AgLi3Cl4 (Cm) was studied in r²SCAN, where its magnetization M equals 0.0 μB per atom. CdTe, doped with 10^20.7 cm⁻³ Li, grown at 1000 °C with anion share 0 was studied in r2SCAN (remark: in holes, at the solubility limit), where its log10 of the doping limit in cm⁻³ equals 18.31. Within r²SCAN, Ru6SiP2 (P-62m) is found to have a magnetization M of 0.2 μB per atom. Within PBEsol ΔSCF, MgYSi4N7 (P6_3) is found to have a Stokes shift of the Ce³⁺ emission of 0.57 eV. Within r²SCAN, RhNi7Th2P (Amm2) is found to have a density of 10.44 g/cm^3, a ΔE vs. competing phases of 2 meV atom⁻¹, a cohesive energy E_c of 5.45 eV per atom and a D(E_F) of 0.52 per eV per atom. Within r²SCAN, the (001) surface plane of GaPt5P (P4/mmm) is found to have a surface energy of 1.4 J/m². Ti3Sr4GeO12 (Im-3m) was studied in r²SCAN, where its magnetization M equals 0.0 μB per atom. Within r²SCAN, beta-NbON is found to have a heat of formation of -2.0 eV per atom. Sn3V2Ti3 (P6_3/mcm) was studied in r²SCAN, where its heat of formation equals -0.3 eV per atom. V2Nb2N5 (C2/m) was studied in r²SCAN, where its cell volume per atom equals 10 Å³/atom. the HS-Si-Si(CH2)-CH3 dimer configuration at ε = +1.5% was studied in PBE, where its energy cost of strain and steric crowding equals 1.21 eV per dimer and its ionization energy (IE) equals 4.27 eV. TaNBr2 (Imm2) was studied in r2SCAN+rVV10, where its heat of formation equals -0.7 eV per atom. Within r2SCAN+rVV10, Pt3ThCa (Cmmm) is found to have a cell volume per atom of 21 Å³/atom. A scandium-on-hafnium substitution in Hf2N2S (P6_3/mmc) was studied in a hydrogen-like model (on r2SCAN's band mass) (remark: a hydrogen-like estimate), where its defect acceptor level above the valence band edge equals 0.01 eV and its deepest defect transition level, from the nearer of the VBM and CBM equals 0.01 eV. Within r²SCAN, SmPdSb2 (P4/nmm) (remark: 4f levels left out) is found to have a theoretical energy band gap of 0.0 eV. 3R-InCuO2 was studied in HSE06, where its theoretical energy band gap equals 1.7 eV. Within r²SCAN, AuPd5Hf2 (P4/mmm) is found to have a density of 13.90 g/cm^3, a ΔE vs. competing phases of 113 meV atom⁻¹, a cohesive energy E_c of 5.29 eV per atom and a D(E_F) of 0.85 per eV per atom. GaRh6AcGe3 (I4mm) was studied in r²SCAN, where its magnetization M equals 0.0 μB per atom. Sr3H10B2F2 (P2_1/c) was studied in r²SCAN, where its density equals 2.96 g/cm^3, its ΔE vs. competing phases equals -1 meV atom⁻¹ and its cohesive energy E_c equals 3.67 eV per atom. Within PBE, Pd3Tl (Pm-3m) is found to have a cell volume per atom of 17 Å³/atom. In the lab, Pd3Tl (I4/mmm) shows a volume of 16.11 Å³/atom (diffraction). Within a calculation of Ce³⁺'s light (PBEsol ΔSCF and a learned potential's force constants), Ca2(PF6)2ClF (P-1) is found to have a Ce³⁺ emission bandwidth at 300 K (each of the two bands) of 151 meV. Al–0.08 at.% Y alloy (200 nm grain size, Σ5(310) GBs) was studied in PBE saddle and defect formation energies, where its activation energy for diffusion of matrix atoms in the solute-covered GB equals 1.05 eV. MgO: MgO with 2 B and 1 H added, and 3 Mg removed, in charge state −2, structure ae6e55 was studied in PBEsol, where its relative energy (starting structure = 0) equals 0.11 eV. Within PBEsol, Si: silicon with 1 Cu and 1 Li added, in charge state +1, structure 27a5d6 is found to have a relative energy (starting structure = 0) of -2.38 eV. CaO2 (C2/c) was studied in r2SCAN+rVV10, where its cell volume per atom equals 12 Å³/atom. GaAs:Zn (N_Zn = 10^16.7 cm⁻³, T_growth = 1000 °C, anion share = 0.4) was studied in HSE (33% exact exchange) defect energies in mass action, where its log₁₀ of the free-hole density n_h in cm⁻³ equals 16.69, its log10 of the compensating charge density in cm⁻³ equals 12.14, its common logarithm of the solubility per cubic centimeter equals 20.19 and its supersaturation in energy terms equals -1.62 eV. The (0001) surface plane of AuCuBa (P6_3/mmc) was studied in r2SCAN+rVV10, where its surface energy equals 0.9 J/m². CrCa26S27 (I4/mmm) was studied in r²SCAN (remark: the magnetic order is undecided), where its largest site-resolved magnetic moment equals 3.60 μ_B and its magnetization equals 0.04 T. The (10-11) surface plane of Au2LaBaGe2 (P-3m1) was studied in PBE, where its surface energy equals 0.8 J/m². Within HSE06, Ca2(BF4)F3 (C2/m) is found to have a theoretical minimum direct band gap of 9.27 eV. the +2%-strained Rh/Ir(111) surface at 100 Pa and 100 °C was studied in PBE, where its energy of the most favorable exchange with the second layer equals 0.02 eV, its O + H barrier height equals 1.08 eV, its E_act for OH + H equals 0.85 eV and its cleaning time (log10 of the value in seconds) equals 0.72. WS2Cl2 (C2/m) was studied in r2SCAN+rVV10, where its heat of formation equals -0.7 eV per atom.